| Compound | Space group | System | Method | Remark | Result | experimental value |
|---|---|---|---|---|---|---|
| HfO2/nitrided SiO2/Si(001) | - | O atom (bonded to 2 Si at 1.62 to 1.63 Å with an angle of 133°; 1.6 Å into the amorphous SiO2 from the SiO2/HfO2 interface nearest the channel's upper face) in a stack | PBEsol ΔSCF on HSE06 geometries | atoms' shifts narrowly missed their lab check; one small model of the interface | ΔE_B(O 1s) relative to the average inside the amorphous SiO2 on the upper channel face 0.01 eV; ΔE_init(O 1s) relative to the mean binding energy inside the a-SiO2 on the channel's upper face -0.01 eV; O 1s BE shift due to final-state effects, relative to the average line inside the amorphous SiO2 layer on the upper side of the channel 0.02 eV | - |
| NH2/NH-terminated amorphous Si3N4 (4.3 NH2/nm², 4.3 NH/nm²) | - | reaction PH3 → PH2* + H* (with the H going to the surface's N, opening one of the surface's Si-N bonds), 10 Pa gas pressure, 1.16 nm² cell | transition-state theory on ωB97M-V//r²SCAN+rVV10 | r2SCAN+rVV10 missed its lab check on sticking probabilities; an unconfirmed saddle; its edge-sharing tetrahedra may be unusually reactive; one patch of a glass that a learned potential made; the product can fall back, so it assumes a further step that takes 1 s; the saddle may be that of another motion; the slab has a lower form; with estimated vibrations | log10 of the net turnover frequency in s⁻¹ at 150 °C, neglecting competing reactions -13.9; log10 of the net turnover frequency in s⁻¹ at 250 °C, neglecting competing reactions -13.4; log10 of the net turnover frequency in s⁻¹ at 350 °C, neglecting competing reactions -13.1; log10 of the net turnover frequency in s⁻¹ at 450 °C, neglecting competing reactions -12.8 | - |
| amorphous 4:2:3 indium-gallium-zinc oxide | - | O atom (bonded to 4 In; 2.56 Å from the defect) at interstitial H (charge -1; as a hydroxyl; nearest metals Zn at 2.5 Å, In at 2.7 Å, In at 2.7 Å, In at 2.9 Å and Ga at 3.1 Å) | LAK on r²SCAN geometries | such values missed their lab check; a learned potential made the glass; it may ionize in a larger cell; metals trap two of the electrons, and in HSE06 such forms are almost never as stable as charge +1 | nuclear quadrupole coupling constant C_Q of ¹⁷O -2.16 MHz | - |
| amorphous oxide of In and Ga in the atomic ratio 1:5 | - | O atom (bonded to 1 In and 2 Ga; 2.83 Å from the defect) at an O vacancy holding one H (charge +1; as H on metal; the missing O was bonded to 3 Ga; nearest metals Ga at 1.8 Å, Ga at 1.8 Å, Ga at 2.2 Å, Ga at 3.5 Å and Ga at 3.9 Å) | HSE06 on r²SCAN geometries | such values missed their lab check; a learned potential made the glass | nuclear quadrupole coupling constant C_Q of ¹⁷O 5.17 MHz | - |
| (111) surface of silicon with one H atop every top-layer Si atom | - | etch step (*Si)SiCl3 → *SiCl + SiCl2(g) (SiCl2 leaving; once the site has reacted with 2 HCl), in-plane supercell area: 1.15 nm2 | transition-state theory on r²SCAN+rVV10 | this method missed its lab check on barriers | log10 of the rate constant of the barrier-crossing step at 25 °C, with k in s⁻¹ -17.3; log10 of the rate constant of the barrier-crossing step at 250 °C, with k in s⁻¹ -4.2; log10 of the rate constant of the barrier-crossing step at 600 °C, with k in s⁻¹ 2.8 | - |
| bare Mo(110) slab | - | reaction Mo(NMe2)4 → Mo(NMe2)3* + NMe2* (Mo(NMe2)4 = tetrakis(dimethylamido)molybdenum) at a full inhibitor layer of acetic acid (bound by AcOH → C2H3O* + O* + ½ H2; 3.9 per nm²), 10 Pa gas pressure, 1.54 nm² cell | transition-state theory on optB88-vdW//r²SCAN+rVV10 | not checked against measurements; from a constrained structure, not a true saddle; the adsorbed precursor is ionized, so this holds only at about one per cell; the inhibitors move aside, over an unknown barrier; the product can fall back, so it assumes a further step that takes 1 s; the top may be a constrained point on the way into the layer; with estimated vibrations | log10 of the net turnover frequency in s⁻¹ at 150 °C, neglecting competing reactions -13.1; log10 of the net turnover frequency in s⁻¹ at 250 °C, neglecting competing reactions -13.3; log10 of the net turnover frequency in s⁻¹ at 350 °C, neglecting competing reactions -13.9 | - |
| a Si dangling bond (backed by two Ge and one O) near the interface of HfO2/SiO2 on Si0.75Ge0.25(001) strained to Si | - | 0.4 Å into the Si0.75Ge0.25 from interface 4, the lower (001) face of Si0.75Ge0.25 against SiO2, total charge 0, reaction: Si-F + H2O → Si-OH + HF | HSE06 | one path at one site in one model; not checked against measurements | energy at the top of the reaction barrier, taking the isolated uncharged passivated site plus H2O in vacuum as zero 1.18 eV; energy of the final configuration relative to an isolated uncharged passivated centre and one H2O molecule in vacuum 0.76 eV | - |
| (30-31) twin in WC-type TaN | - | - | PBEsol | not checked against measurements | E_GB 2.532 J/m2 | - |
| O vacancy with added H near the amorphous HfO2/amorphous In3GaZn2O8 interface | - | within non-crystalline HfO2, 5.1 Å from interface no. 1 | HISS | one site in one model; the defect moves or rebonds away from this site; a lower structure may be missing; the passivant doesn't stay bonded at the defect; not checked against measurements | energy released on binding a free H atom, with the Fermi level at the valence-band maximum of amorphous In3GaZn2O8 5.35 eV; H binding energy with E_F at midgap of a-In3GaZn2O8 (free-atom reference, positive = bound) 3.76 eV | - |
| antipolar orthorhombic (Pbca) ZrO2 with La on 6.25% of the cation sites, Ce on 3.12% of the cation sites and compensating vacancies on 1.56% of the O sites | - | stress-free, one quasi-random Zr29La2CeO63 cell | LDA | not checked against measurements | short lattice constant of the pseudocubic cell 5.031 Å; intermediate pseudocubic lattice parameter 5.098 Å; pseudocubic long-axis length 5.238 Å | - |
| 4-monolayer-thick MoSe2 film stacked AbA/BcB/AbA/BcB from bottom to top | - | site letters run upward through the stack, cations lowercase and anions uppercase | rev-vdW-DF2 | not checked against measurements | lattice parameter fixed to that of the isolated monolayer 3.294 Å; interlayer binding energy per unit area per interface 22.60 meV/Å^2; potential step (top vacuum minus bottom vacuum) -54.9 mV; vertical electric polarisation P_2D (upwards taken as positive) -0.486 pC/m | - |
| Al3Ti(101) | I4/mmm | outer planes as cut: Ti/Al/Al/Al at depths of 0.0/0.9/1.8/2.6 Å, axes: 3.8 × 3.8 × 8.6 Å | rev-vdW-DF2 | not checked against measurements | work function φ 3.39 eV | - |
| polar orthorhombic (Pca21) Hf0.5Zr0.5O2 with Al on 6.25% of the cation sites and compensating vacancies on 1.56% of the O sites | - | clamped to the polar phase's (001) plane at -1% biaxial strain, in its own lowest orientation, one quasi-random Hf15Zr15Al2O63 cell | HSE06 on r²SCAN+rVV10 geometries | not checked against measurements | total energy difference with respect to the Pca2_1 ferroelectric film 0.0 meV per formula unit | - |
| the reaction C2H5* + O* → CH3CH* + OH* on Rh(111) | - | - | rev-vdW-DF2 | this method missed its lab check | E_a relative to separately adsorbed reactants 1.29 eV | - |
| rupture of the Si–N linkage upon HF2⁻ attack on Si(NH2)3–NHSiH3 (a molecular model of silicon nitride) in aqueous media | - | 3 additional explicit water molecules, 1 M etchant, associative pathway, not the lowest path found | LC-ωPBE-D3(BJ)/SMD//B3LYP-D4 | this method missed its lab check; ωB97M-V's Si-N barriers are far below those from measured etch rates | overall free-energy barrier ΔG‡ (25 °C, largest climb from the reactants or any earlier minimum) 69.7 kJ/mol | - |
| Cu | Fm-3m | - | r2SCAN | - | unit-cell parameter a 3.573 Å | a = 3.615 Å (face-centered cubic, 300 K) |
| slab model of the orthorhombic Pca21 Hf0.5Zr0.5O2 (111) surface (free-standing, 5 cation layers) | - | polar axis c, Hf and Zr in alternate planes, with 1 × (O replaced by N on the positive face and O replaced by F on the negative face) per 45 Å² cell | r²SCAN+rVV10 | not checked against measurements | mean nearest-neighbor cation–anion distance in cation layer 1 from the polarization's positive face 2.114 Å; mean nearest-neighbor cation–anion distance in cation layer 2 from the polarization's positive face 2.150 Å; mean nearest-neighbor cation–anion distance in cation layer 3 from the polarization's positive face 2.138 Å; mean nearest-neighbor cation–anion distance in cation layer 4 from the polarization's positive face 2.138 Å; mean nearest-neighbor cation–anion distance in cation layer 5 from the polarization's positive face 2.115 Å | - |
| amorphous Si44O66 (SiOₓ, x = 1.5) | - | reaction Si-Si + H2O → Si-OH + H-Si of one molecule with one Si-Si bond, at one 2.42 Å bond picked for a low transition state and for a low product, with the attacked Si bonded to 2 O and 2 Si, and the leaving Si to 2 O and 2 Si at angles of 102°, 111° and 117° to the bond | PBE0-D3(BJ) on r²SCAN+rVV10 geometries | not checked against measurements; the glass is a bond-switching model | relative energy ΔE of the reactant complex (free gas + empty glass = 0) -0.25 eV | - |
| the reaction SiH2* → SiH* + H* on Si-terminated TaSi2(10-12) | - | - | RPBE//rev-vdW-DF2 | not checked against measurements | reaction energy with each species adsorbed separately -0.21 eV | - |
| gas-phase DI channel e⁻ + OsOF2 → 2e⁻ + OsOF⁺ + F | - | - | r²SCAN-D4//ωB97X-D3(BJ) | not checked against measurements; a ground state's spin is unsure | thermodynamic energy threshold E_thr at 0 K 14.48 eV | - |
| acid dissociation [Ru(C2H3N3)(H2O)5]²⁺ ⇌ [Ru(C2H2N3)(H2O)5]⁺ + H⁺ in water | - | ligand, in any protonation state: 1,2,4-triazole | ωB97M-V/C-PCM//B3LYP-D4 with no outer waters and a literature proton hydration energy | the same calculation in ωB97M-V/SMD missed its lab check | pK_a at 25 °C 4.2 | - |
| organosilicate glass (SiCOH) with one methyl group to three Si (modelled as Si30C10O55H30) | - | reaction Si-O + HF → Si-F + H-O of one molecule with one Si-O bond, at one 1.64 Å bond picked for a low transition state, with the attacked Si bonded to 3 O and 1 C, and the leaving O to 2 Si at an angle of 124° to the bond | PBE0-D3(BJ) on r²SCAN+rVV10 geometries | the same calculation in r2SCAN+rVV10 missed its lab check on reaction energies; the glass is a bond-switching model | energy of reaction from the separated gas molecule and glass, negative when energetically favored -0.52 eV | - |
| otherwise H-covered Ge(110) | - | reaction BH3(g) → BH2* + H* (dissociative adsorption) at two bonded surface atoms (bare Ge and bare Ge), 1.36 nm² cell | HSE06-D3(BJ)//r²SCAN+rVV10 with a ωB97M-V cluster correction | not checked against measurements | adsorption energy before reaction (negative if bound) -1.01 eV; E(product) − E(separated reactants) -1.38 eV | - |
| gaseous ICN⁻ | - | doublet, anion of: cyanogen iodide | ωB97X-D3(BJ) | - | Hirshfeld charge on I -0.38 e; Hirshfeld charge on C -0.20 e; Hirshfeld charge on N -0.42 e; Hirshfeld ρ_s(I) 0.65; Hirshfeld ρ_s(C) 0.35; Hirshfeld ρ_s(N) 0.00 | - |